First-principles data

With SCAN+rVV10, we obtain for ScAgZrSe₄ (Imma, no. 74) a conduction-band effective mass of 0.25 m₀.
With MACE-MPA-0 (machine-learned potential), we obtain for Ga₆IrTeSe (P6̄2m, no. 189) a mean atomic volume of 20.0 Å³ per atom.
With PET-MAD-S 1.6 (machine-learned potential), we obtain for AgCdAlTe₃ (Cm, no. 8) a wavenumber of the lowest-lying optical phonon at the Brillouin zone centre (negative if imaginary) of 33.72 cm-1.
Calculations on Rh₂NiPtAl₄ (Amm2, no. 38) (pressure: 10 GPa) with r2SCAN (remark: doubtful: the average over energy may be far from the value at the Fermi level itself, and can even change the other way) yield a D(E) averaged from about 0.2 eV below to about 0.2 eV above E_F of 0.344 states/eV per atom.
Calculations on GaAl₃PSb₃ (R3m, no. 160) with r2SCAN yield a D(E) averaged from about 0.2 eV below to about 0.2 eV above E_F of 0.030 states/eV per atom.
With PBEsol, we obtain for MgSc2Fe (P4/mmm) (-1% biaxial strain in the (001) plane) a D(E) averaged from about 0.2 eV below to about 0.2 eV above E_F of 0.485 states/eV per atom, an E_strained − E_unstrained of 1.937 meV per atom and an avg. in-plane stress (+ = tension) of -1.395 GPa.
In the lab, C2H6O6 (P21/c) shows a = 6.121, c = 11.89 Å (298 K, powder X-ray diffraction, on the paper's own axes). Calculations on C₂H₆O₆ (P2₁/c, no. 14) with HSE06+D3 yield an a of 5.785 angstrom, a c-axis lattice parameter of 11.61 angstrom, a ρ of 1.821 g/cm³, an average nearest-neighbour interatomic distance of 1.119 angstrom, an angle between the a and c axes of the conventional cell of 105.2 degrees and a minimum first-shell coordination distance d_min of O of 1.002 angstrom.
Calculations on Mg₂MnN₃ (P1̄, no. 2) with SOGGA11 yield a maximum local spin moment of 0.855 μB.
With LDA, we obtain for MnFe₄Al₃ (P4/mmm, no. 123) (+1% strain applied along the [001] axis) (remark: doubtful) a D(E) averaged from about 0.2 eV below to about 0.2 eV above E_F of 0.932 states/eV per atom, a spin polarization P close to the Fermi level of 56.33 %, a maximum local spin moment of 1.460 μB, a magnetocrystalline anisotropy energy (MAE, easy axis positive) of 0.029 meV per atom, a magneto-crystalline anisotropy energy (MAE) per volume (positive values favour an easy axis) of 0.433 MJ/m³ and a m_L (most magnetic element) of 0.020 μB.
With PBEsol, we obtain for BiBr₂I (P6₃/mmc, no. 194) a mean atomic volume of 32.2 Å³ per atom.
Calculations on Y3NbO7 (Pnma) with PBEsol yield a wavenumber of the lowest-lying optical phonon at the Brillouin zone centre (negative if imaginary) of 37.86 cm-1, an average high-frequency dielectric constant of 4.830 and a static refractive index n(0) averaged over directions of 2.198.
Calculations on CaIrO3 (P6322) (+1.5% biaxial strain in the (0001) plane, other dimensions held) with CHGNet 0.3.0 (machine-learned potential) yield an E_strained − E_unstrained of 2.705 meV per atom and an avg. in-plane stress (+ = tension) of 1.915 GPa.
With vdW-DF2, we obtain for SiC₂N₄ (Pn3̄m, no. 224) (+3% equibiaxial strain in (001), other strain components zero) a conduction-band effective mass of 0.88 m₀.
Calculations on Mg₂Hf₂Pt₄SbAs₃ (C2, no. 5) ((001) in-plane biaxial strain of -0.8%) with PBEsol yield a mean atomic volume of 19.3 Å³ per atom.
With MACE-MPA-0 (machine-learned potential), we obtain for Nb₂Co₃Al₃ (P4mm, no. 99) a G_H of 74.97 GPa, a Young's modulus E in the Hill approximation of 194.0 GPa, a c11 of 225.5 GPa, a c12 of 127.1 GPa, a c13 of 126.6 GPa and a c33 of 203.3 GPa.
With PBEsol, we obtain for ZrNb₂Pt (Ama2, no. 40) (pressure: 6 GPa) a D(E) averaged from about 0.2 eV below to about 0.2 eV above E_F of 0.666 states/eV per atom.
Calculations on Fe₂MnPd (Fm3̄m, no. 225) with r2SCAN yield a mean atomic volume of 13.4 Å³ per atom.
As measured, PdSe2 (distorted pyrite-type orthorhombic, Pbca) has a density of 6.77 g/cm³. With PBEsol, we obtain for 1T-PdSe₂ an a of 3.754 angstrom, a c-axis lattice parameter of 4.714 angstrom, a ρ of 7.632 g/cm³ and an average nearest-neighbour interatomic distance of 2.519 angstrom.
In the lab, Al (Fm-3m) shows a bulk modulus of 70 GPa. Calculations on Al (P6/mmm, no. 191) with EAM (force field) yield a bulk modulus B of 79 GPa.
Calculations on Ca2Si3O8 (C2/m) (on the lattice of Ca2Ge3O8) with HSE06 yield an average nearest-neighbour interatomic distance of 1.880 angstrom and a mean Si-site bond distance (CN = 6) of 1.868 angstrom.
With HSE06, we obtain for a sheet of Sn2SeTe a theoretical bandgap of 1.26 eV.
With BLYP, we obtain for TiRu₂Al (P4/mmm, no. 123) (remark: doubtful: it includes the strain energy of another functional's geometry) a formation energy per atom of -0.74 eV atom⁻¹.
With SG4, we obtain for CuIn₃As₂Se₂ (P4̄m2, no. 115) a theoretical bandgap of 0.00 eV.
Calculations on ordered InP₀.₅As₀.₅ (P3m1, no. 156) with PBEsol yield a mean atomic volume of 26.8 Å³ per atom.